{"compound": "Ag2 Ba1 Se4 Sn1 (010)", "space_group": "I222", "system": "slab thickness = 11.6 Å", "experiment": "bulk Ag2 Ba1 Se4 Sn1 (I222): band gap 1.42 eV (298 K, diffuse reflectance)", "method": "DFT-PBEsol", "calculated band gap [eV]": 1.05}
{"compound": "3R-tungsten(IV) sulfide", "space_group": "R3m", "system": "2D sheet, number of layers: 3", "experiment": "WS2 (R3m): optical gap 2.0 eV (nanostructure, 1 layer, 295 K, photoluminescence)", "method": "HSE06@PBE", "calculated band gap [eV]": 1.75}
{"compound": "Sb2 Se1 Te2", "space_group": "R3m", "system": "2D sheet, number of layers: 2", "experiment": "bulk Sb2 Se1 Te2 (R-3m): band gap 0.34 eV (296 K, optical transmission)", "method": "PBEsol+D3(BJ)", "calculated band gap [eV]": 0.34}
{"compound": "Nb2 Pd1 S6", "system": "2D sheet", "method": "DFT-r2SCAN", "calculated band gap [eV]": 0.00}
{"compound": "ordered Hf0.5Zr0.5O2", "space_group": "P21", "method": "HSE06@PBE", "calculated band gap [eV]": 5.68}
{"compound": "3R-NbSe2", "space_group": "R3m", "system": "sheet, 4 layers", "experiment": "bulk NbSe2 (P63/mmc): band gap 0 eV (a metal, no gap)", "method": "PBE+D3(BJ)", "calculated band gap [eV]": 0.00}
{"compound": "Al2 Ga1 Sb3", "space_group": "Imm2", "method": "DFT-PBE", "calculated band gap [eV]": 0.69}
{"compound": "BiSeI (bismuth selenide iodide)", "space_group": "Pnma", "experiment": "optical gap 1.29 eV (roughly, at an unstated temperature, by diffuse reflectance, on a single crystal)", "method": "DFT-HSE06", "calculated band gap [eV]": 2.12}